According to PBEsol, ordered PtGe$_{0.5}$Si$_{0.5}$ (P4/mmm) (fixed Ru$_2$GeSi cell) (remark: without LO-TO splitting) has an ω$_{max}$(Γ) of 372 cm-1.
At the spline MEAM (force field) level, α-Ti (P63/mmc) (remark: without LO-TO splitting) shows an ω$_{max}$(Γ) of 226 cm-1.
At the PBEsol level, ordered Mg$_{0.5}$Cd$_{0.5}$Se (R-3m) (remark: without LO-TO splitting) shows an ω$_{max}$(Γ) of 249 cm-1.
According to PBEsol, NaTlO$_2$ (R-3m) (remark: without LO-TO splitting) has an ω$_{max}$(Γ) of 421 cm-1.
At the PET-OMAD-S (machine-learned potential) level, MgZn$_2$SSe$_2$ (I-4m2) (remark: without LO-TO splitting) shows an ω$_{max}$(Γ) of 334 cm-1.
According to PET-OMAD-S (machine-learned potential), rock-salt columbium carbide (Fm-3m) (remark: without LO-TO splitting) has an ω$_{max}$(Γ) of 519 cm-1. In the lab, it shows a zone-centre TO phonon of 17 THz, or 567 cm⁻¹ (zone-centre optical mode, TO and LO not distinguished).
At the PET-OMat-S (machine-learned potential) level, antifluorite dimagnesium stannide (Fm-3m) (-1% equibiaxial strain in (001)) (remark: without LO-TO splitting) shows an ω$_{max}$(Γ) of 213 cm-1. Experimentally, unstrained Mg2Sn (antifluorite, Fm-3m) has a highest zone-centre phonon of 221 cm⁻¹ (ceramic, 300 K, Raman spectroscopy).
According to PBEsol, CdZnS2 (P-4m2) (+1.2% biaxial strain in the (001) plane) (remark: without LO-TO splitting) has an ω$_{max}$(Γ) of 301 cm-1.
At the PBE level, tetragonal PdO (P42/mmc) (at 10 GPa) (remark: without LO-TO splitting) shows an ω$_{max}$(Γ) of 602 cm-1. Measurements on PdO (P42/mmc) at ambient pressure find a highest zone-centre phonon of 651 cm⁻¹ (B1g, highest of Raman-active modes only, Raman scattering).
At the r2SCAN level, HfVNb$_2$N$_4$ (P-6m2) (remark: without LO-TO splitting) shows an ω$_{max}$(Γ) of 661 cm-1.
At the EAM (force field) level, PtAlCu$_2$ (I-4m2) (remark: without LO-TO splitting) shows an ω$_{max}$(Γ) of 304 cm-1.
At the PBEsol level, NiAs-type palladium monotelluride (under 2 GPa) (remark: without LO-TO splitting) shows an ω$_{max}$(Γ) of 193 cm-1.
According to LDA, wurtzite BP (P63mc) (remark: without LO-TO splitting) has an ω$_{max}$(Γ) of 814 cm-1. In the lab, BP (zinc blende, F-43m) shows a highest zone-centre phonon of 794 cm⁻¹ (300 K, Raman scattering).
At the PBEsol level, C3Si5 (P-4m2) (remark: without LO-TO splitting) shows an ω$_{max}$(Γ) of 773 cm-1.
At the SevenNet-0 (machine-learned potential) level, NbSiC (P4/nmm) (remark: without LO-TO splitting) shows an ω$_{max}$(Γ) of 699 cm-1.
According to SevenNet-l3i5 (machine-learned potential), La$_2$Se$_2$S (P-3m1) (remark: doubtful: it relaxed to a cell whose proportions differ from the given one's by over 8%; without LO-TO splitting) has an ω$_{max}$(Γ) of 165 cm-1.
According to PBEsol, ZrO2 (P42/nmc) (+2% uniaxial strain along [110]) (remark: without LO-TO splitting) has an ω$_{max}$(Γ) of 636 cm-1. Measurements on unstrained ZrO2 (tetragonal, P42/nmc) find a highest zone-centre phonon of 648 cm⁻¹ (powder, Raman spectroscopy).
According to PBEsol, L12 YPt3 (Pm-3m) (remark: without LO-TO splitting) has an ω$_{max}$(Γ) of 204 cm-1.
At the PBEsol level, KTaO$_3$ (potassium metatantalate) (Pm-3m) (under uniaxial strain of -1.5% in the [001] direction) (remark: without LO-TO splitting) shows an ω$_{max}$(Γ) of 584 cm-1. In the lab, unstrained KTaO3 (cubic perovskite, Pm-3m) shows a highest zone-centre phonon of 838 cm⁻¹ (295 K, infrared reflectance).
At the PBE level, KAsS$_2$ (R-3m) (remark: without LO-TO splitting) shows an ω$_{max}$(Γ) of 271 cm-1.
At the PBEsol level, NaCl-type lanthanum monophosphide (under 4 GPa) (remark: without LO-TO splitting) shows an ω$_{max}$(Γ) of 188 cm-1.
At the PET-OMAD-S (machine-learned potential) level, zircon-type ZrSiO$_4$ (remark: without LO-TO splitting) shows an ω$_{max}$(Γ) of 986 cm-1. Experimentally, ZrSiO4 (I41/amd) has a highest zone-centre phonon of 1008 cm⁻¹ (zircon, tetragonal, Raman spectroscopy).
According to PBEsol, rock-salt strontium monoselenide (under 4 GPa) (remark: without LO-TO splitting) has an ω$_{max}$(Γ) of 159 cm-1. In experiments on SrSe (Fm-3m) at ambient pressure, the zone-centre TO phonon is 141 cm⁻¹.
At the PBEsol level, RuCuAl (F-43m) (remark: without LO-TO splitting) shows an ω$_{max}$(Γ) of 288 cm-1.